First-principles data

Compound & Symmetry & System & experiment & Method & Remark & Result \\
\hline
BaAcTeF3 & P4/nmm & - & - & r2SCAN+rVV10 & - & E$_{form}$ -3.7 eV per atom \\
Pt$_{3}$CaO$_{6}$ & #65 & - & - & r2SCAN meta-GGA & - & E$_{form}$ -1.2 eV per atom \\
Lu$_{2}$BaF$_{8}$ & #12 & - & - & DD-r2SCANH with spin-orbit coupling & - & calculated band gap E$_{g}$ 12.3 eV \\
Cs2CuFeBr6 & I4/mmm & - & - & r2SCANh & - & calculated minimum direct energy gap 1.21 eV; density ρ 4.75 g/cm3 \\
Al$_{7}$Ni$_{3}$Yb$_{6}$O$_{24}$ & #15 & - & - & r2SCAN+U & - & density ρ 6.92 g/cm3; decomposition energy ΔE$_{d}$ (compound minus competing phases) 36 meV/atom \\
Cs$_{2}$ClF & #166 & - & - & r2SCAN+rVV10 & - & density ρ 4.05 g/cm3; decomposition energy ΔE$_{d}$ (compound minus competing phases) 43 meV/atom; atomization energy per atom 3.53 eV per atom \\
CoBeSiO$_{4}$ & #82 & - & - & r2SCAN+U & - & total magnetic moment per atom 0.0 μB/atom \\
Tl$_{2}$GeTe$_{5}$ & #140 & spin-restricted & - & r2SCAN+rVV10 & - & bulk modulus B 26 GPa \\
Os$_{2}$Ca$_{5}$N$_{6}$ & #139 & - & - & DFT (PBE) & - & cell volume per atom 16 Å^3/atom \\
FeNdRa$_{2}$O$_{5}$ & #46 & - & - & r2SCAN+U & 4f moments left out & total magnetic moment per atom 0.0 μB/atom \\
NiLiO$_{2}$ & #88 & - & - & r2SCAN+U & the magnetic order is undecided & total magnetic moment per atom 0.1 μB/atom \\
RbTiO2F & Pmm2 & - & - & r2SCAN meta-GGA & - & cell volume per atom 16 Å^3/atom \\
Tl3BiSe4 & I-43m & - & - & r2SCAN+rVV10 & - & calculated band gap E$_{g}$ 0.0 eV \\
BaTe$_{3}$ & #194 & - & - & DFT (PBE) & - & calculated band gap E$_{g}$ 0.0 eV \\
TiCaN$_{2}$ & #129 & - & - & DFT (PBE) & - & E$_{form}$ -1.4 eV per atom \\
InAu$_{2}$Y$_{2}$ & #127 & - & - & DFT (PBE) & - & E$_{form}$ -0.8 eV per atom \\
AsOCl$_{3}$ & #11 & - & - & rev-vdW-DF2 & - & E$_{form}$ -0.7 eV per atom \\
SiB$_{6}$ & #166 & - & SiB6 (phase not stated): formation enthalpy -122 kJ/mol & DFT (PBE) & - & E$_{form}$ 0.1 eV per atom \\
FeO(OH)·H$_{2}$O & #8 & - & - & r2SCAN+U+rVV10 & - & cell volume per atom 8 Å^3/atom \\
Cr$_{3}$Y$_{2}$O$_{12}$ & #82 & spin-restricted & - & r2SCAN+U & - & density ρ 2.07 g/cm3 \\
CsAlCl4 & I-4 & - & CsAlCl4 (Pnma): volume 32.35 Å³/atom (diffraction) & r2SCAN meta-GGA & - & cell volume per atom 31 Å^3/atom \\
EuS3 & P-421m & - & - & r2SCAN+D3 & - & calculated band gap E$_{g}$ 0.0 eV \\
CrFeLiO$_{4}$ & #31 & - & - & r2SCAN+U & - & E$_{form}$ -2.0 eV per atom \\
CsBaBe4As4 & P4/mmm & - & - & DFT (PBE) & - & cell volume per atom 21 Å^3/atom \\